Calculations on a Pt-on-Ir substitution (Pt_Ir) in Cr1 Fe4 Ir1 (F4̄3m) (1 in 4) with r2SCAN yield a substitution energy E_sub of -0.37 eV. Calculations on a (001)-oriented slab of Ga1 In1 Zn1 (about 12 Å thick (on the ordered crystal's own axes), with Al for the outermost Ga) with PBEsol (remark: doubtful) yield a work function of 3.85 eV. Calculations on a Cu-on-Ga substitution (Cu_Ga) in Ga2 S2 Te1 (I4₁md) (1 in 16) with PET-OMat-S (machine-learned potential) yield a substitution energy E_sub of 2.00 eV. Calculations on Ge substituting for Si (next to 9 Ir and 1 Ni) in Ir3NiSi2 (Pmc21) (1 in 8) with PBEsol yield an average DOS within approximately ±0.4 eV of the Fermi level of 0.583 states/eV per atom. With MACE-MPA-0 (machine-learned potential), we obtain for As4 S1 Sc5 (Immm) an E_f of -1.49 eV atom⁻¹. Calculations on Mg substituting for Ag (site 3 of 4) in Ag2Cu3In (P3m1) (1 in 16) with HSE06 yield an average DOS within approximately ±0.4 eV of the Fermi level of 0.259 states/eV per atom. With r2SCAN, we obtain for a neutral Pt antisite on the Sn site (Pt_Sn) in Pt1 Sn1 Ta6 (Pm3̄) (32-atom cell, from the pure elements) an E_form of -2.03 eV. Calculations on Ag substituting for Ni in FeNiAu2 (P4mm) (1 in 8) with PBEsol yield an average DOS within approximately ±0.4 eV of the Fermi level of 0.739 states/eV per atom, a spin polarization near the Fermi level of -54.32 %, a net μ_spin per cell of 25.89 Bohr magnetons and a largest single-site spin moment (m_max) of 2.777 Bohr magnetons. Calculations on a Ni-on-Ge substitution (Ni_Ge) (site 1 of 3) in Al1 Ge4 La2 Zn3 (C222) (1 in 12) with SOGGA (remark: doubtful: it includes the strain energy of another functional's geometry) yield a substitution energy E_sub of -0.67 eV. Calculations on a (112̄0)-oriented Ce1 O6 Ti2 surface (P3̄1m) (10.1 Å film) with r2SCAN yield a surface energy σ of 1.09 J/m^2. Calculations on Sn substituting for Al (site 3 of 3) in In3Al3P5Sb (Pm) (1 in 6) with vdW-DF3-opt2 (remark: doubtful: it includes the strain energy of another functional's geometry) yield a substitution energy E_sub of 1.78 eV. Calculations on a Bi-on-Sn substitution (Bi_Sn) in C3 Ge1 Si3 Sn1 (Pm) (1 in 4) with PBEsol+D3(BJ) (remark: doubtful: it includes the strain energy of another functional's geometry) yield a substitution energy E_sub of 1.24 eV. With PET-OMat-S (machine-learned potential), we obtain for a Bi-on-Cd substitution (Bi_Cd) (site 1 of 2) in Cd1 Hg1 S1 Se1 (Pm) (1 in 8) a substitution energy E_sub of 1.20 eV. With HSE06, we obtain for the (010) surface of Sn3Ge2Si (Cm) (6.4 Å film, hydrogen-capped) (remark: doubtful: this k-mesh is coarse for a metal) an E_vac − E_CBM of 3.13 eV. With GW (G₀W₀@PBEsol), we obtain for LiHf2N3 (C2/m) a calculated energy gap of 2.66 eV. With SG4, we obtain for a (100)-oriented Mo8 Ti1 surface (C2/m) (6.0 Å film) a work function of 3.89 eV. Calculations on TiMnTe8 (P422) with r2SCAN (remark: doubtful) yield an arithmetic mean of the Voigt and Reuss shear moduli of 9.06 GPa, a VRH Young's modulus of 24.32 GPa, a highest Γ-point phonon frequency of the simulation cell of 214.2 1/cm, a ΔE_mix vs. P4/mcc TiTe₄ and P4/mcc MnTe₄ of 8.568 meV per atom and a Poisson's ratio νH in the Hill approximation of 0.342. Experimentally, undoped CuInSe2 (chalcopyrite, I-42d) has a band gap of 1.01 eV (quoted experimental gap-composition relation). With CAM-B3LYP, we obtain for a Tl-on-In substitution (Tl_In) in chalcopyrite CuInSe₂ (1 in 8) a calculated max. energy gap near EF of 3.150 eV and a calculated E_gap (HOMO-LUMO) of 3.150 eV. With r2SCAN+D3(BJ), we obtain for As1 C2 Ti3 (P6₃/mmc) an average DOS within approximately ±0.4 eV of the Fermi level of 0.417 states/eV per atom. With SG4, we obtain for HfTa4N4 (I4/m) an average DOS within approximately ±0.4 eV of the Fermi level of 0.405 states/eV per atom. Calculations on a Pb-on-Bi substitution (Pb_Bi) in Ba4 Bi3 O12 Sc1 (Im3̄m) (1 in 6) with vdW-DF-cx (remark: doubtful: the cells may differ in a second way, such as a distortion that only some of them made, so their differences needn't come from the stated change) yield an average DOS within approximately ±0.4 eV of the Fermi level of 0.119 states/eV per atom. With r2SCAN, we obtain for a neutral La vacancy (V_La) in Au1 La1 S2 (Pbcm) (32-atom cell, from the pure elements) an E_form of 8.54 eV. With r2SCAN, we obtain for Fe8 Ge1 Si3 Zr2 (Amm2) a magnetic moment of 1.34 μ_B/atom. Calculations on Re substituting for Sn in RhSn2 (I4/mcm) (1 in 16) with PBEsol yield a substitution energy E_sub of 3.22 eV.